Calculated properties

[PET-OMAD-S (machine-learned potential)] BaCaAsI (Pmm2) (remark: without LO-TO splitting): highest-frequency Γ mode without LO–TO splitting = 233 cm-1
[GFN1-xTB (tight binding)] NbW3Se8 (Pmm2) (remark: without LO-TO splitting): highest-frequency Γ mode without LO–TO splitting = 303 cm-1
[MACE-MPA-0 (machine-learned potential)] Al2AsSb (P-4m2), -1% biaxial strain in the (001) plane (remark: without LO-TO splitting): highest-frequency Γ mode without LO–TO splitting = 315 cm-1
[SevenNet-0 (machine-learned potential)] TiSi₃Ge₄ (P4̄3m) (remark: without LO-TO splitting): highest-frequency Γ mode without LO–TO splitting = 328 cm-1
[DFT-PBEsol] LiCu2 (P-3m1) (remark: without LO-TO splitting): highest-frequency Γ mode without LO–TO splitting = 404 cm-1
[DFT-PBE] GeTiO₄ (Cmmm) (remark: without LO-TO splitting): highest-frequency Γ mode without LO–TO splitting = 772 cm-1
[DFT-PBE] W₂AlN (P6₃/mmc) (remark: without LO-TO splitting): highest-frequency Γ mode without LO–TO splitting = 584 cm-1
[PET-OMat-S (machine-learned potential)] GaAl₂AsSb₂ (Imm2) (remark: without LO-TO splitting): highest-frequency Γ mode without LO–TO splitting = 335 cm-1
[PET-OMAD-S (machine-learned potential)] MgCdSTe (P3m1), +1% biaxial strain in the (0001) plane (remark: without LO-TO splitting): highest-frequency Γ mode without LO–TO splitting = 336 cm-1
[PET-OMat-S (machine-learned potential)] ordered Sn₀.₅Ge₀.₅Se (R3̄m), [112̄0] axis strained by +3.6%, remaining dimensions unchanged (remark: without LO-TO splitting): highest-frequency Γ mode without LO–TO splitting = 146 cm-1
[PET-OMat-S (machine-learned potential)] AuCuSn₂ (Imm2) (remark: without LO-TO splitting): highest-frequency Γ mode without LO–TO splitting = 213 cm-1
[CHGNet 0.3.0 (machine-learned potential)] cubic MgPb₂TeO₆, biaxially strained by +0.5% in the (001) plane (remark: without LO-TO splitting): highest-frequency Γ mode without LO–TO splitting = 717 cm-1; vs measured: unstrained MgPb2TeO6 (Fm-3m): highest zone-centre phonon 761 cm⁻¹ (powder, Raman)
[DFT-r2SCAN] MnB₂ (P6/mmm), in the TiB₂ lattice (remark: doubtful; without LO-TO splitting): highest-frequency Γ mode without LO–TO splitting = 478 cm-1
[MACE-MPA-0 (machine-learned potential)] ordered Si₀.₅Ge₀.₅ (Cm), biaxially strained by -1.6% in the (010) plane (remark: without LO-TO splitting): highest-frequency Γ mode without LO–TO splitting = 417 cm-1; vs measured: Si0.5Ge0.5 (diamond-type random alloy, Fd-3m): highest zone-centre phonon 490 cm⁻¹ (film, 300 K, Raman scattering)
[PET-OMat-S (machine-learned potential)] metacinnabar (HgS) (remark: without LO-TO splitting): highest-frequency Γ mode without LO–TO splitting = 154 cm-1; vs measured: HgS (F-43m): highest zone-centre phonon 177 cm⁻¹ (film, optical spectra)
[PET-OMat-S (machine-learned potential)] Hg₂ZnS₂Se (Imm2) (remark: without LO-TO splitting): highest-frequency Γ mode without LO–TO splitting = 285 cm-1
[MACE-MPA-0 (machine-learned potential)] HfWV₂O₈ (Pmmm) (remark: without LO-TO splitting): highest-frequency Γ mode without LO–TO splitting = 741 cm-1
[Stillinger-Weber (force field)] ordered Hg₀.₂₅Cd₀.₇₅S₀.₅Se₀.₅ (Pmm2) (remark: without LO-TO splitting): highest-frequency Γ mode without LO–TO splitting = 368 cm-1
[MACE-MPA-0 (machine-learned potential)] Ti₇NiSi₈ (Cm) (remark: without LO-TO splitting): highest-frequency Γ mode without LO–TO splitting = 414 cm-1
[DFT-PBEsol] ordered Mg₀.₅Cd₀.₅S₀.₅Se₀.₅ (R3m), [0001] axis strained by +2.4%, remaining dimensions unchanged (remark: without LO-TO splitting): highest-frequency Γ mode without LO–TO splitting = 320 cm-1
[DFT-r2SCAN] Pb₂SnSe₃ (Immm) (remark: without LO-TO splitting): highest-frequency Γ mode without LO–TO splitting = 130 cm-1
[DFT-PBE] ordered Mg₀.₅Zn₀.₅Se₀.₂₅Te₀.₇₅ (Pmm2), [001], [010] shear strain component = +3.6% (remark: without LO-TO splitting): highest-frequency Γ mode without LO–TO splitting = 277 cm-1
[PET-OMAD-S (machine-learned potential)] MoS₂, free-standing 2D crystal, +1% uniaxial strain along the shortest lattice vector (remark: without LO-TO splitting): highest-frequency Γ mode without LO–TO splitting = 460 cm-1
[DFT-PBE] beta-PbF₂, [110], [001] shear strain component = +4.5% (remark: without LO-TO splitting): highest-frequency Γ mode without LO–TO splitting = 241 cm-1; vs measured: unstrained PbF2 (Fm-3m): highest zone-centre phonon 257 cm⁻¹ (300 K, Raman scattering)
[MACE-MPA-0 (machine-learned potential)] hexagonal ZrP (remark: without LO-TO splitting): highest-frequency Γ mode without LO–TO splitting = 357 cm-1
[MACE-MPA-0 (machine-learned potential)] ZnGeO₂ (Cmc2₁) (remark: without LO-TO splitting): highest-frequency Γ mode without LO–TO splitting = 521 cm-1
[DFT-PBE] rhombohedral CsGeBr₃, biaxially strained by +1% in the (0001) plane (remark: without LO-TO splitting): highest-frequency Γ mode without LO–TO splitting = 174 cm-1; vs measured: unstrained CsGeBr3 (R3m): highest zone-centre phonon 160 cm⁻¹ (powder, unpolarised Raman)
[DFT-PBEsol] RbKSn₂O₃ (R3̄m), biaxially strained by -0.5% in the (0001) plane (remark: without LO-TO splitting): highest-frequency Γ mode without LO–TO splitting = 687 cm-1
[DFT-PBE] Rb₂SnBr₃I₃ (Fmm2) (remark: without LO-TO splitting): highest-frequency Γ mode without LO–TO splitting = 192 cm-1
[Tersoff (force field)] GeSi₂ (C2/m), biaxially strained by +1.5% in the (001) plane (remark: without LO-TO splitting): highest-frequency Γ mode without LO–TO splitting = 516 cm-1
[DFT-PBEsol] ordered Ge₀.₂₅Si₀.₇₅ (Imm2), biaxially strained by +0.5% in the (010) plane (remark: without LO-TO splitting): highest-frequency Γ mode without LO–TO splitting = 487 cm-1; vs measured: Ge0.25Si0.75 (diamond-type random alloy, Fd-3m): highest zone-centre phonon 502 cm⁻¹ (film, 300 K, Raman scattering)
[PBE+D3(BJ)] ordered Zr₀.₅Ti₀.₅S₂ (P3̄m1) (remark: without LO-TO splitting): highest-frequency Γ mode without LO–TO splitting = 368 cm-1